First-principles data

Q: What does HSE06@PBE give for rutile germanium oxide (+0.75% [001] uniaxial strain)?
A: The computed minimum direct band gap is 3.335 eV.
In experiments on unstrained GeO2 (rutile, P42/mnm), the band gap is 4.68 eV (10 K, optical absorption).

Task: estimate the PBE0@PBE result for YAl₃N₄ [P3m1].
Answer: computed minimum direct band gap 4.540 eV

Task: estimate the PBE+D3(BJ) result for InGaS₂ [P6̄m2].
Answer: computed minimum direct band gap 1.049 eV

Task: estimate the GGA-PBEsol result for Mg₂GeSiN₄ [I4̄] (at p = 10 GPa).
Answer: computed minimum direct band gap 3.501 eV

Q: What does r²SCAN give for Ti₂Si₃C₅ [P3m1] (at p = 4 GPa)?
A: The computed minimum direct band gap is 1.476 eV.

Q: What does HSE06@PBE give for BiSbS₃ [C2] (+2% equibiaxial strain in (001))?
A: The computed minimum direct band gap is 1.912 eV.

Task: estimate the HSE06@PBE result for Bi2STe2 [R3m] (at 3 GPa).
Answer: computed minimum direct band gap 0.816 eV
Experiment gives Bi2STe2 (R-3m) at ambient pressure a band gap of 0.22 eV (polycrystal, from the Seebeck coefficient against temperature).

Task: estimate the r²SCAN result for Cs₃NbAl₂C₃ [P6̄2m] (sheared by +6.75% between the [11̄00] and [112̄0] axes) (remark: doubtful: the gap is so narrow that the bands may be crossed or inverted).
Answer: computed minimum direct band gap 0.328 eV